Computed values

1. barium copper oxide BaCu<sub>2</sub>O<sub>2</sub> in I4<sub>1</sub>/amd: LDA+U calculated direct gap E<sub>g</sub>,dir 1.829 eV
2. ordered Sn<sub>0.2</sub>Si<sub>0.8</sub>C in P3m1, -1% uniaxial strain along [0001]: GLLB-SC calculated direct gap E<sub>g</sub>,dir 3.512 eV
3. Ga<sub>6</sub>NP<sub>5</sub> in C222, -1.2% biaxial strain in the (001) plane: HSE06@PBE calculated direct gap E<sub>g</sub>,dir 1.526 eV
4. indium gallium aluminum antimonide InGa<sub>2</sub>AlSb<sub>4</sub> in Pmm2, -2.25% biaxial strain in the (100) plane: HSE06@PBE calculated direct gap E<sub>g</sub>,dir 0.852 eV
5. GeS, two-dimensional (2D) nanosheet: HSE06@PBE calculated direct gap E<sub>g</sub>,dir 2.604 eV
6. potassium rubidium sodium telluride K<sub>3</sub>RbNa<sub>4</sub>Te<sub>4</sub> in P-43m: r²SCAN calculated direct gap E<sub>g</sub>,dir 2.597 eV
7. ordered Si<sub>0.5</sub>Ge<sub>0.5</sub>O<sub>2</sub> in Cmmm: HSE03 calculated direct gap E<sub>g</sub>,dir 4.407 eV
8. lanthanum lead niobium oxide LaPb<sub>2</sub>NbO<sub>6</sub> in Amm2, -0.75% biaxial strain in the (001) plane: HSE06@PBE calculated direct gap E<sub>g</sub>,dir 4.270 eV
9. cadmium mercury zinc sulfide CdHgZn<sub>2</sub>S<sub>4</sub> in Cm, -3% biaxial strain in the (100) plane, other dimensions held: HSE06@PBE calculated direct gap E<sub>g</sub>,dir 1.965 eV
10. In<sub>5</sub>B<sub>3</sub>N<sub>8</sub> in Cmm2: HSE06@PBE calculated direct gap E<sub>g</sub>,dir 1.384 eV
11. BiF3 in Pm-3m: PBE0 calculated direct gap E<sub>g</sub>,dir 4.872 eV
12. BaSrHfTiO6 in F-43m: GW (G0W0@PBE) calculated direct gap E<sub>g</sub>,dir 4.039 eV
13. HfZrS2Se2 in P3m1: GW (G0W0@PBE) calculated direct gap E<sub>g</sub>,dir 1.971 eV
14. InGa3O6 in R3: HSE06@PBE calculated direct gap E<sub>g</sub>,dir 3.884 eV; vs measured: In0.5Ga1.5O3 (alloy, monoclinic beta-Ga2O3 type (dominant), C2/m): band gap = 4.55 eV (film)
15. MgPbHfTiO<sub>6</sub> in F-43m: HSE calculated direct gap E<sub>g</sub>,dir 3.116 eV
16. orthorhombic MgSiN<sub>2</sub>, +1% biaxial strain in the (010) plane: HSE06@PBE calculated direct gap E<sub>g</sub>,dir 5.805 eV; vs measured: MgSiN2 (Pna21): smallest direct gap = 6.35 eV (film, optical transmittance)
17. HfTiO4 in P-4m2, on the lattice of HfSnO4: GW (G0W0@PBE) calculated direct gap E<sub>g</sub>,dir 3.755 eV
18. potassium tantalum oxide K<sub>3</sub>TaO<sub>8</sub> in I-42m, -1.6% biaxial strain in the (001) plane: PBE0@PBE calculated direct gap E<sub>g</sub>,dir 6.477 eV
19. strontium zirconium titanium oxide Sr<sub>2</sub>ZrTiO<sub>6</sub> in I4/m, -0.75% uniaxial strain along [110]: rev-vdW-DF2 calculated direct gap E<sub>g</sub>,dir 2.662 eV
20. SnGeSi10 in Cm, -1% biaxial strain in the (100) plane: GGA-PBEsol calculated direct gap E<sub>g</sub>,dir 0.731 eV
21. beta-BiI in C2/m: HSE06@PBE calculated direct gap E<sub>g</sub>,dir 0.919 eV; vs measured: band gap = 0.09 eV (ARPES)
22. zircon-type LaVO<sub>4</sub>, +1% biaxial strain in the (100) plane: GGA-PBE calculated direct gap E<sub>g</sub>,dir 2.966 eV
23. ordered Hf<sub>0.5</sub>Zr<sub>0.5</sub>O<sub>2</sub> in I4<sub>1</sub>/a: HSE06@PBE calculated direct gap E<sub>g</sub>,dir 6.277 eV
24. defect chalcopyrite CdIn<sub>2</sub>Te<sub>4</sub> in I-4: HSE06@PBE calculated direct gap E<sub>g</sub>,dir 1.399 eV; vs measured: smallest direct gap = 1.25 eV
25. barium strontium titanium oxide Ba<sub>2</sub>SrTi<sub>3</sub>O<sub>9</sub> in Cmmm: LDA calculated direct gap E<sub>g</sub>,dir 1.900 eV
26. WMoSeTe<sub>3</sub> in P3m1, +0.75% shear strain between [11-20] and [1-100]: rev-vdW-DF2 calculated direct gap E<sub>g</sub>,dir 1.014 eV
27. cesium iodide CsI in Pm-3m, on the lattice of CsBr: GGA-PBE calculated direct gap E<sub>g</sub>,dir 4.040 eV; vs measured: unstrained CsI (CsCl type, Pm-3m): band gap = 6.1 eV (mostly low-temperature values)
28. Ga2SeS, sheet, +4.5% biaxial strain in its plane: HSE06@PBE calculated direct gap E<sub>g</sub>,dir 2.277 eV
29. MgZnPI, two-dimensional (2D) nanosheet, +2% uniaxial strain in its plane, at right angles to a shortest lattice vector: PW91 calculated direct gap E<sub>g</sub>,dir 0.973 eV
30. CdMg2N2 in P-3m1: GGA-PBE calculated direct gap E<sub>g</sub>,dir 0.713 eV
31. GaBNP in P3m1, at 10 GPa: PBE0@PBE calculated direct gap E<sub>g</sub>,dir 2.177 eV
32. Mg2Zn2S3Se in P3m1: HSE06@PBE calculated direct gap E<sub>g</sub>,dir 3.042 eV